Simulation summary

Within PET-OMat-S (machine-learned potential), Zr₂Hf₃ intermetallic (space group R-3m) is found to have an E_f of 0.15 eV per atom.

trigonal GST (cell parameters taken from Ge₂Bi₂Te₅) was studied in rev-vdW-DF2, where its theoretical E_gap equals 0.36 eV. Experiment gives unstrained Ge2Sb2Te5 (hexagonal, P-3m1) an optical gap of 0.5 eV.

Within HSEsol, InAlTe₃ (indium aluminum telluride) (space group Cm) is found to have a theoretical E_gap of 0.00 eV.

TiNbCo₆ intermetallic (space group P4/mmm) (+1.5% biaxial strain in (001), no Poisson relaxation) was studied in PET-OMat-S (machine-learned potential), where its energy relative to the unstrained structure equals 6.850 meV per atom and its mean in-plane stress (negative in compression) equals 5.906 GPa.

Fe2PtNi (space group Cmmm) (-3% biaxial strain in the (010) plane, other dimensions held) was studied in PBE, where its N(E) within ~0.2 eV of E_F equals 0.632 states/eV per atom, its spin polarization near the Fermi level equals -24.20 % and its max. atomic spin moment m_s equals 2.630 μB.

MgNi₂P (magnesium nickel phosphide) (space group Pnma) was studied in PBE, where its total magnetic moment per atom equals 0.00 μB/atom.

KLiTa₂O₆ (potassium lithium tantalum oxide) (space group Pmm2) was studied in LAK (remark: doubtful: it includes the strain energy of another functional's geometry), where its E_f equals -3.00 eV per atom.

Within SCAN, VFe (space group Pm-3m) (remark: doubtful) is found to have a volume per atom of 12.6 Å3/atom. In experiments on it, the volume is 12.32 Å³/atom (diffraction).

Within PBEsol, Ru₃RhCo₂Al₆ intermetallic (space group Cm) (-3.6% biaxial strain in (001), no Poisson relaxation) is found to have an energy relative to the unstrained structure of 58.67 meV per atom and a mean in-plane stress (negative in compression) of -22.43 GPa.

Within r2SCAN+rVV10, WMo₃O₈ (tungsten molybdenum oxide) (space group P-6m2) is found to have a m_e* of 0.64 m_0.

antifluorite magnesium silicide was studied in PBEsol, where its frequency of the lowest Γ-point optical mode (negative values denote imaginary frequencies) equals 256.8 1/cm.

Ti₄Ta₃VC₈ (titanium tantalum vanadium carbide) (space group C2/m) (under uniaxial strain of +2.4% in the [001] direction) was studied in r²SCAN, where its longest Ta–neighbour distance in the first coordination sphere equals 2.224 angstrom and its ⟨ε_⊥⟩ equals -0.480 %.